Calculated properties

HSE12s gives the tetragonal PdBaGe3(100) surface in I4mm (9.1 Å film) (remark: doubtful: it includes the strain energy of another functional's geometry) a surface formation energy of 0.7 J/m².
r²SCAN predicts that the (100) surface of VIr8 in I4/mmm (8.1 Å film) has a theoretical band gap E_g of 0.0 eV.
r²SCAN+D3(BJ) predicts that Sb2Se3 in C2/m has an incompressibility of 35 GPa. Experimentally, Sb2Se3 (Pnma) has a bulk modulus of 32.7 GPa (powder, pressure-volume equation of state).
SevenNet-l3i5 (machine-learned potential) predicts that a neutral palladium monovacancy in monoclinic Cu4Pd in C2/m (30-atom cell, Pd-rich) has an energy of formation of 1.6 eV.
r²SCAN gives the tetragonal ZnRh5W4(110) surface in P4/mmm (3.9 Å film) a DOS near E_F (about ±0.2 eV) of 0.845 states/eV per atom.
LDA gives tetragonal PtRhSr2N in P4/mmm (remark: doubtful: it includes the strain energy of another functional's geometry) a formation enthalpy of -0.7 eV per atom.
r²SCAN+SOC gives trigonal PdScSi in P31m a DOS near E_F (about ±0.4 eV) of 0.494 states/eV per atom.
PBE0 predicts that monoclinic SnZnSc2N4 in Pm has a theoretical largest energy gap near the Fermi level of 2.707 eV and a theoretical energy gap between occupied and unoccupied states of 2.707 eV.
r²SCAN-L predicts that a neutral rhodium-on-germanium antisite in cubic PtRhGe in F-43m (24-atom cell) has a DOS near E_F (about ±0.4 eV) of 0.569 states/eV per atom.
HSE06+D3(BJ) gives a neutral antimony monovacancy (3-fold site) in rhombohedral Sb4Se3 in R-3m (28-atom cell, Sb-rich) (remark: doubtful: it includes the strain energy of another functional's geometry) an energy of formation of 2.5 eV.
r²SCAN gives oxygen substituting for chlorine (site 1 of 2) in monoclinic AuCs4HCl2 in P2/m (1 in 8) a theoretical largest energy gap near the Fermi level of 1.829 eV and a theoretical energy gap between occupied and unoccupied states of 0.654 eV.
rev-vdW-DF2 predicts that a sheet of MgSn3O4 in C2/m (2 layers) has a theoretical band gap E_g of 1.6 eV.
HISS predicts that a (001) film of PbF3 (about 9 Å thick, with Br for the outermost F) has a theoretical band gap E_g of 3.6 eV.
HSE06 gives a thin film exposing the (100) face of NiPt2Co (about 9 Å thick ({110} on the underlying tetragonal axes)) a DOS near E_F (about ±0.2 eV) of 0.312 states/eV per atom, a spin polarization P close to the Fermi level of -14.10 % and a maximum atom-resolved spin moment of 2.446 Bohr magnetons.
optB88-vdW gives the (100) surface of W5Mo in C2/m (18.9 Å film) a DOS near E_F (about ±0.2 eV) of 0.743 states/eV per atom.
r²SCAN predicts that monoclinic Al6NiCu5 in P2/m has a density of 5.886 g/cc, a mean nearest-neighbour (NN) spacing of 2.519 Å, a length of lattice vector a of 6.563 Å, a b-axis lattice constant of 2.922 Å, a c-axis length of 8.329 Å and a lattice parameter β (conventional cell) of 108.0 °.
HSE06 gives a neutral cobalt monovacancy in tetragonal CoRh4 in I4/m (30-atom cell) a DOS near E_F (about ±0.4 eV) of 0.710 states/eV per atom, a spin polarization P close to the Fermi level of 2.85 %, a total magnetic moment per cell of 18.81 Bohr magnetons and a maximum atom-resolved spin moment of 2.489 Bohr magnetons.
r²SCAN+D4 gives a two-dimensional (2D) nanosheet of monoclinic gallium(I) chloride in C2/m (1 layer) a theoretical band gap E_g of 1.0 eV.
r²SCAN predicts that a neutral O interstitial in Ti5V8 in R-3m (52-atom cell) has a DOS near E_F (about ±0.4 eV) of 1.379 states/eV per atom.
optB86b-vdW gives the (110) surface of V2MoMn in Fm-3m (4.2 Å film) a DOS near E_F (about ±0.2 eV) of 1.136 states/eV per atom.
GGA-PBEsol predicts that the monoclinic CuAuF6(010) surface in P2_1/c (11.0 Å film) has a surface formation energy of 0.5 J/m².
r²SCAN+rVV10 predicts that neutral oxygen at an interstitial site in orthorhombic VMo3Se8 in Imm2 (24-atom cell) has a DOS near E_F (about ±0.4 eV) of 0.082 states/eV per atom.
GGA-PBEsol gives a thin film exposing the (100) face of AgPd8Fe2 (about 13 Å thick (on the ordered crystal's own axes), with Mn for the outermost Fe) a DOS near E_F (about ±0.2 eV) of 0.779 states/eV per atom, a spin polarization P close to the Fermi level of -17.37 % and a maximum atom-resolved spin moment of 4.100 Bohr magnetons.
BLYP gives the orthorhombic rubidium bisulfide(100) surface in Cmcm (4.9 Å film) a theoretical band gap E_g of 3.0 eV.